[DFT (PBE)] LuF₃ (space group P3̄m1), uniaxial [0001] strain of -1.2% (remark: doubtful): a = 3.877 Å, c = 4.201 Å, mean nearest-neighbor separation = 2.192 Å, shortest Lu nearest-neighbour distance = 2.100 Å, maximum distance from Lu to its first-shell neighbors = 2.283 Å
[DFT (PBE)] In₆PAs₃Sb₂ (space group P3m1), ε_biax = -1.2% in the (0001) plane: a = 4.015 Å, c = 21.35 Å, D_calc = 6.619 g/cm^3, mean nearest-neighbor separation = 2.851 Å, relative change in the (0001) interplanar spacing = 1.394 %
[DFT (PBEsol)] NiPtCoFe (space group Pmmm), uniaxial [010] strain of -1%: a = 3.600 Å, unit cell dimension b = 3.570 Å, c = 3.697 Å, D_calc = 12.88 g/cm^3, mean nearest-neighbor separation = 2.535 Å, shortest Co nearest-neighbour distance = 2.535 Å
[DFT (PBEsol)] BaSrTi2O6 (space group Pm): a = 3.958 Å, unit cell dimension b = 3.934 Å, c = 7.900 Å, D_calc = 5.625 g/cm^3, mean nearest-neighbor separation = 2.072 Å, ∠(a, c) of the conventional cell = 90.10 degrees
[DFT (PBEsol)] rutile VO₂ (space group P4₂/mnm), uniaxial [001] strain of +1%: a = 4.541 Å, c = 2.844 Å, D_calc = 4.697 g/cm^3, mean nearest-neighbor separation = 1.918 Å, shortest O nearest-neighbour distance = 1.918 Å, maximum distance from O to its first-shell neighbors = 1.923 Å; vs experiment: unstrained VO2 (C4 (rutile type), P42/mnm): density 4.65 g/cm³; unstrained VO2 (rutile, P42/mnm): a = 4.555, c = 2.851 Å (metallic phase, above transition temperature)
[PBE+U] RhGdC₂ (space group P4₁): a = 3.841 Å, c = 15.36 Å
[DFT (LDA)] NiCrAs (space group P6̄2m), uniaxial [112̄0] strain of -1.5%: a = 5.865 Å, c = 3.623 Å, D_calc = 8.654 g/cm^3, mean nearest-neighbor separation = 2.301 Å, shortest Cr nearest-neighbour distance = 2.412 Å, maximum distance from Cr to its first-shell neighbors = 3.070 Å; vs experiment: unstrained NiCrAs (P-62m): a = 6.102, c = 3.654 Å (diffraction)
[DFT (PBE)] AlCl₃ (space group R3̄c): a = 6.043 Å, c = 16.09 Å, D_calc = 2.611 g/cm^3, mean nearest-neighbor separation = 2.362 Å, shortest interatomic distance involving Al = 2.362 Å; vs experiment: AlCl3 (hexagonal): density 2.44 g/cm³ (298 K)
[PBE+D3(BJ)] MoReS2Se2 (space group P-6m2): a = 3.255 Å, c = 12.14 Å, D_calc = 7.517 g/cm^3, mean nearest-neighbor separation = 2.456 Å
[DFT (PBEsol)] Cs2LiGaI6 (space group P4/mmm): a = 5.753 Å, c = 11.56 Å, D_calc = 4.789 g/cm^3, mean nearest-neighbor separation = 3.025 Å
[DFT (PBEsol)] SnSi2Ge3 (space group C222), +1% biaxial strain in the (001) plane: a = 5.786 Å, unit cell dimension b = 17.35 Å, c = 5.695 Å, D_calc = 4.564 g/cm^3, mean nearest-neighbor separation = 2.461 Å, shortest Ge nearest-neighbour distance = 2.428 Å
[DFT (PBEsol)] Ge₂SiN₄ (space group Cc), ε_biax = -4.5% in the (010) plane: a = 6.449 Å, unit cell dimension b = 9.748 Å, c = 5.545 Å, D_calc = 5.361 g/cm^3, mean nearest-neighbor separation = 1.758 Å, shortest Si nearest-neighbour distance = 1.720 Å
[DFT (PBEsol)] brookite (TiO₂): a = 5.126 Å, unit cell dimension b = 9.174 Å, c = 5.444 Å, D_calc = 4.145 g/cm^3, mean nearest-neighbor separation = 1.879 Å, shortest O nearest-neighbour distance = 1.860 Å; vs experiment: a = 5.138 Å (single crystal, 298 K, single-crystal X-ray diffraction, on the paper's own axes), density 4.1 g/cm³ (brookite)
[DFT (PBE)] Co₂PtPdO₄ (space group C2/m), uniaxial [001] strain of +3%: a = 11.97 Å, unit cell dimension b = 2.834 Å, c = 5.093 Å, D_calc = 9.381 g/cm^3, mean nearest-neighbor separation = 1.937 Å, shortest Pt nearest-neighbour distance = 2.001 Å
[DFT (PBEsol)] vacancy-ordered double perovskite WRb₂Cl₆, ε_biax = -1% in the (111) plane: a = 9.771 Å, D_calc = 4.041 g/cm^3, mean nearest-neighbor separation = 2.599 Å, shortest Cl nearest-neighbour distance = 2.359 Å, maximum distance from Cl to its first-shell neighbors = 2.359 Å, relative change in the (111) interplanar spacing = 0.629 %; vs experiment: unstrained WRb2Cl6 (Fm-3m): a = 9.957 Å (293 K, diffraction)
[DFT (PBEsol)] Pb₈SSe₃Te₄ (space group C2/m): a = 15.29 Å, unit cell dimension b = 8.835 Å, c = 7.649 Å, D_calc = 8.310 g/cm^3, mean nearest-neighbor separation = 3.067 Å, ∠(a, c) of the conventional cell = 109.5 degrees
[DFT (PBEsol)] berlinite (AlPO4) (space group P3121): a = 4.987 Å, c = 11.03 Å, D_calc = 2.557 g/cm^3, mean nearest-neighbor separation = 1.570 Å; vs experiment: a = 4.943, c = 10.948 Å (berlinite, 293 K), density 2.56 g/cm³ (trigonal, single crystal, 298 K)
[rev-vdW-DF2] TiReS4 (space group P-6m2), at 2 GPa: a = 3.255 Å, c = 11.48 Å, D_calc = 5.713 g/cm^3, mean nearest-neighbor separation = 2.406 Å, mean distance between the titanium site and the 6 closest atoms = 2.414 Å
[PBE+D3(BJ)] InBiSb₂Te₆ (space group Cm), uniaxial [010] strain of -1%: a = 20.15 Å, unit cell dimension b = 4.267 Å, c = 7.407 Å, D_calc = 7.007 g/cm^3, mean nearest-neighbor separation = 3.001 Å, shortest Sb nearest-neighbour distance = 2.942 Å
[DFT (PBE)] pre-perovskite TiPbO₃, ε_biax = -3% in the (001) plane: a = 12.30 Å, c = 3.860 Å, D_calc = 6.894 g/cm^3, mean nearest-neighbor separation = 1.929 Å, shortest O nearest-neighbour distance = 1.777 Å, maximum distance from O to its first-shell neighbors = 1.985 Å; vs experiment: unstrained TiPbO3 (I4/m): a = 12.385, c = 3.82 Å (293 K, synchrotron powder diffraction); unstrained TiPbO3 (tetragonal, P4mm): density 7.94 g/cm³ (calculated from crystal structure)
[rev-vdW-DF2] alpha-GeSe (space group Pnma), -3% uniaxial strain along [001]: a = 11.14 Å, unit cell dimension b = 3.951 Å, c = 4.240 Å, D_calc = 5.394 g/cm^3, mean nearest-neighbor separation = 2.576 Å, shortest Ge nearest-neighbour distance = 2.576 Å; vs experiment: GeSe (orthorhombic alpha-GeSe, Pnma): a = 10.833, b = 3.836, c = 4.395 Å (single crystal, 250.7 K, Pnma setting, single-crystal XRD, on the paper's own axes); unstrained GeSe (orthorhombic, Pnma): density 5.6 g/cm³ (298 K)
[DFT (r2SCAN)] AlZr₂ (space group I4/mcm), ε_biax = -0.5% in the (001) plane: a = 6.784 Å, c = 5.448 Å, D_calc = 5.548 g/cm^3, mean nearest-neighbor separation = 2.847 Å, shortest Zr nearest-neighbour distance = 2.908 Å, maximum distance from Zr to its first-shell neighbors = 2.916 Å; vs experiment: unstrained AlZr2 (I4/mcm): a = 6.854, c = 5.501 Å (powder, X-ray diffraction); unstrained AlZr2 (phase not stated): density 5.654 g/cm³ (X-ray density)
[DFT (PBEsol)] NiPt₃Ge₂Si₂ (space group Pm): a = 5.577 Å, unit cell dimension b = 3.564 Å, c = 5.951 Å, D_calc = 11.87 g/cm^3, mean nearest-neighbor separation = 2.411 Å, ∠(a, c) of the conventional cell = 90.38 degrees
[DFT (PBE)] PtAu (space group P-6m2): a = 2.825 Å, c = 4.846 Å, D_calc = 19.44 g/cm^3, mean nearest-neighbor separation = 2.825 Å, shortest interatomic distance involving Au = 2.825 Å
[DFT (PBEsol)] GeSi3O8 (space group C2), -2% uniaxial strain along [001]: a = 7.109 Å, unit cell dimension b = 7.102 Å, c = 6.870 Å, D_calc = 2.728 g/cm^3, mean nearest-neighbor separation = 1.634 Å, shortest O nearest-neighbour distance = 1.620 Å
[DFT (PBEsol)] Pd₂GeSi (space group Pmn2₁), ε_biax = -2% in the (010) plane: a = 3.365 Å, unit cell dimension b = 5.871 Å, c = 6.048 Å, D_calc = 8.716 g/cm^3, mean nearest-neighbor separation = 2.469 Å, shortest Si nearest-neighbour distance = 2.427 Å
[DFT (PBEsol)] LuInGa2O6 (space group R3), -0.8% biaxial strain in the (0001) plane: a = 5.205 Å, c = 14.31 Å, D_calc = 7.793 g/cm^3, mean nearest-neighbor separation = 1.983 Å, shortest Lu nearest-neighbour distance = 2.122 Å, maximum distance from Lu to its first-shell neighbors = 2.267 Å
[DFT (PBEsol)] Li3FeN2 (space group Ibam), +1.2% uniaxial strain along [010]: a = 4.749 Å, unit cell dimension b = 9.512 Å, c = 4.608 Å, D_calc = 3.340 g/cm^3, mean nearest-neighbor separation = 1.979 Å, shortest N nearest-neighbour distance = 1.891 Å; vs experiment: Li3FeN2 (Ibam): a = 4.872, b = 9.677, c = 4.792 Å (powder, X-ray diffraction, on the paper's own axes)
[rev-vdW-DF2] MoTeO6 (space group Pmn21), -1% biaxial strain in the (010) plane: a = 3.742 Å, unit cell dimension b = 13.70 Å, c = 3.770 Å, D_calc = 5.493 g/cm^3, mean nearest-neighbor separation = 1.840 Å, shortest O nearest-neighbour distance = 1.684 Å
[rev-vdW-DF2] WSbI (space group P6̄m2): a = 3.372 Å, c = 14.73 Å, D_calc = 9.898 g/cm^3, mean nearest-neighbor separation = 2.808 Å, shortest W nearest-neighbour distance = 2.794 Å, maximum distance from W to its first-shell neighbors = 2.822 Å
[DFT (PBEsol)] Au₅Cu₃ (space group I4/mmm), uniaxial [110] strain of -0.8%: a = 5.604 Å, c = 7.658 Å, D_calc = 16.23 g/cm^3, mean nearest-neighbor separation = 2.748 Å, shortest Cu nearest-neighbour distance = 2.748 Å, maximum distance from Cu to its first-shell neighbors = 2.802 Å
[DFT (PBEsol)] AlGa₂N₃ (space group P3m1): a = 3.152 Å, c = 7.719 Å, D_calc = 5.212 g/cm^3, mean nearest-neighbor separation = 1.918 Å